Br2 Cl4 Cs2 Sn1 in I4/mmm; evGW0@r2SCAN; theoretical gap between filled and empty levels 5.004 eV
SnGe3 in Pmm2, (110) surface, 10.6 Å film, hydrogen-capped; r²SCAN; electron affinity 3.58 eV
Cs1 Li1 O4 Se1 in F-43m; DFT-LDA; electron effective mass 0.61 m_e
AlGa3Te10 in Cm; r2SCAN+rVV10; electron effective mass 0.31 m_e
Ag2 Ca4 Ga1 Zn1 in R-3m, (11-20) face, thickness t = 7.7 Å; HSE (remark: doubtful); density of states within about 0.2 eV of the Fermi level 0.614 states/eV per atom
Ba1 Pd1 Zn2 in R3m, (11-20) face, thickness t = 4.4 Å; HSE12s; theoretical band gap 0.00 eV
Br6 Mg1 Rb1 Sb1 in P312; r²SCAN; formation energy -1.44 eV/atom
N4 Ta2 Zr1 in Cmcm, neutral antisite Ta on the Zr sublattice (Ta_Zr), relative to the pure elements, supercell of 42 atoms; r2SCAN+SOC (remark: doubtful: it includes the strain energy of another functional's geometry); formation energy 1.88 eV
Nb2 Ta1 W3 in P4/mmm, (110) face, thickness t = 9.1 Å; HISS+SOC (remark: doubtful: it includes the strain energy of another functional's geometry); surface energy 3.24 J/m2
O3 Sc1 Y1 in R-3, (10-11) face, thickness t = 13.6 Å; HSE; surface energy 1.74 J/m2
La2 O4 Sr1 in Cmcm, Ba-for-La substitution (Ba_La), doped with 25% barium; TASK (remark: doubtful: the cells may differ in a second way, such as a distortion that only some of them made, so their differences needn't come from the stated change); theoretical widest gap near the Fermi level 3.602 eV; theoretical gap between filled and empty levels 0.174 eV
Ca1 Li1 Mg1 N3 Si1 in C2/m, C-for-N substitution (C_N) (4-fold site), sublattice concentration 1/12; r2SCANh; theoretical widest gap near the Fermi level 2.169 eV; theoretical gap between filled and empty levels 1.570 eV; net spin moment of the cell 1 μB; largest spin moment on one atom 0.390 μB [experiment: Ca1 Li1 Mg1 N3 Si1 (C2/m): band gap 4.6 eV (powder, doped, UV/vis reflectance edge)]
Al2 Ti1 in I4₁/amd, Mg-for-Ti substitution (Mg_Ti), doped with 25% magnesium; GGA-PBEsol; density of states within about 0.4 eV of the Fermi level 0.436 states/eV per atom
ScHf2ZrN4 in P2/m, S substituting for N (next to 3 Hf, 1 Sc and 2 Zr), 1 in 16; r2SCAN-L; density of states within about 0.4 eV of the Fermi level 0.292 states/eV per atom
Ag3 Au8, (100) slab, t_film ≈ 13 Å, surface ∥ parent {510}_cubic; HSE; density of states within about 0.2 eV of the Fermi level 0.214 states/eV per atom
Bi1 La3 S2 in P-3m1, (11-20) face, thickness t = 8.6 Å; TASK; theoretical band gap 0.00 eV
Ga4 N1 P2 Sb1 in P3m1; SOGGA; density of states within about 0.2 eV of the Fermi level 0.125 states/eV per atom
Cu1 Mn1 Se2 Tl1 in I-4m2, In-for-Mn substitution (In_Mn), sublattice concentration 1/5; GGA-PBEsol (remark: not the ground state); net spin moment of the cell 19 μB; largest spin moment on one atom 3.958 μB
MgC2 in P42/mnm, Be substituting for Mg, 6.25% Be; GGA-PBEsol (remark: doubtful: the cell's symmetry or starting geometry may have kept it from a lower structure); theoretical widest gap near the Fermi level 2.324 eV; theoretical gap between filled and empty levels 2.324 eV
Ru1 Y1 Zn2 in I4/mmm; GGA-PBEsol; lowest optical phonon at the zone centre (negative if imaginary) 109.9 cm⁻¹
Mn2 Ru1 Sn1 in F-43m; PET-OMat-S (machine-learned potential); formation energy 0.02 eV/atom
C6 Lu5 Sc3 in P1; HSE; volume 15.0 Å³/atom
La1 Ru1 Sn1 in C2/m; PET-OMAD-S (machine-learned potential); lowest optical phonon at the zone centre (negative if imaginary) 70.72 cm⁻¹
ordered Sn₀.₅Ge₀.₅Te in Pm, neutral vacant Te site (Va_Te) (site 4 of 4), relative to the pure elements, supercell of 32 atoms; DFT-LDA (remark: doubtful: it includes the strain energy of another functional's geometry); formation energy 1.95 eV